DFT results

With PBE, we obtain for YScInN3 (I4mm, tetragonal) a lowest zone-centre optic mode frequency (negative when imaginary) of 92.46 cm-1.
With PBE, we obtain for SrPbZrTiO6 (Pmm2, orthorhombic) (remark: doubtful) an electron effective mass m* of 0.82 m0.
Calculations on ordered W0.5Mo0.5Si2 (Cmme, orthorhombic) with rSCAN yield a mean density of states in a window of roughly ±0.4 eV centred on E_F of 0.095 states/eV per atom.
Calculations on the (010) surface of K2AgTaS4 (Fddd) (13.5 Å film) with LAK yield a calculated band gap of 2.3 eV.
Calculations on ordered In0.6Al0.4P0.8As0.2 (R3m, rhombohedral) with PET-OMat-S (machine-learned potential) yield a formation enthalpy of -0.3 eV per atom.
With PBE, we obtain for Al substituting for Ge in Ge3N4 (I-43d) (1 in 12) a lattice constant a of 6.903 Å, a mean dopant–neighbour distance over the 4 closest atoms of 1.879 Å and a ΔV/V (per-atom volumes) of 0.253 %.
Calculations on BiSb3Se2Te4 (Pm, monoclinic) with MACE-MPA-0+D3(BJ) (machine-learned potential) (remark: without LO-TO splitting) yield a top zone-centre optical mode of 179 cm-1.
Calculations on the (001) surface of HfZrN2 (Pmmn) (11.0 Å film) with PBE yield a work function Φ of 3.4 eV.
Calculations on Bi2Sb2PO4Cl (Cm) with PBE yield an average volume per atom of 19 Å³/atom.
With PBE, we obtain for ordered Hf0.125Zr0.125Ti0.75Si (Cmmm, orthorhombic) an average volume per atom of 16 Å³/atom.
With PBE, we obtain for PbSnSSe (R3m, rhombohedral) a lattice constant a of 4.258 Å and a lattice parameter c of 20.98 Å.
Calculations on α-PbO2-type titanium(IV) oxide(100) (11.3 Å slab) with PBEsol yield a calculated band gap of 2.5 eV. Experiment gives TiO2 (Pbcn) a band gap of 3.18 eV (powder, nanostructure, valence-loss EELS and UV-VIS diffuse reflectance).
With PET-OMAD-S (machine-learned potential), we obtain for NbW4 (I4/mmm, tetragonal) a bulk modulus B of 261 GPa.
Calculations on ZrSiC2 (P63mc) with PBEsol yield a bulk modulus B of 166 GPa.
With r2SCAN, we obtain for a (001) film of In (indium metal) (~7 Å thick, outermost In replaced by Sb) a mean density of states in a window of roughly ±0.2 eV centred on E_F of 0.707 states/eV per atom.
With PBE, we obtain for MoPb2 (P6422, hexagonal) (remark: doubtful: it includes the strain energy of another functional's geometry) a formation enthalpy of 0.7 eV per atom.
Calculations on alpha-PbO2-type tin(IV) oxide with LAK (remark: doubtful: it includes the strain energy of another functional's geometry) yield a formation enthalpy of -2.0 eV per atom. As measured, SnO2 (rutile, P42/mnm) has a formation enthalpy of -138.8 kcal/mol.
With vdW-DF-cx, we obtain for a sheet of HfSnS4 (C2/m, monoclinic) (layer number N = 1) an EA of 6.3 eV.
With r2SCAN+D3(BJ)+SOC, we obtain for MgCdZn4O5Cl (P1) (close pair) (remark: doubtful: it includes the strain energy of another functional's geometry) an energy of the pair relative to the two isolated defects of 0.584 eV.
With GW (G₀W₀@PBE), we obtain for CuPt-ordered GaP0.5As0.5 (R3m, rhombohedral) a calculated band gap of 1.6 eV. As measured, GaP0.5As0.5 (alloy, F-43m) has a band gap of 2.0 eV (300 K).
Calculations on a sheet of SbVSe4 (P2/m, monoclinic) (layer count 2) with optB86b-vdW yield a calculated band gap of 0.0 eV.
With LDA, we obtain for a neutral vacancy on the Nb sublattice in V2NbN3 (P-6m2, hexagonal) (calculated in a cell of 24 atoms) a mean density of states in a window of roughly ±0.4 eV centred on E_F of 0.363 states/eV per atom, a total magnetic moment per cell of 0.004 μB and a maximum spin magnetic moment on a single atom of 0.000 μB.
With LDA, we obtain for α-germanium (remark: doubtful) a mean density of states in a window of roughly ±0.2 eV centred on E_F of 0.018 states/eV per atom.
With PBE+D3(BJ), we obtain for a sheet of GaS (gallium monosulfide) (R-3m, rhombohedral) (layer count 2) an ionization potential (IP) of 6.0 eV. Experimentally, GaS (P63/mmc) has an ionisation energy of 6.5 eV (ultraviolet photoemission in ultrahigh vacuum).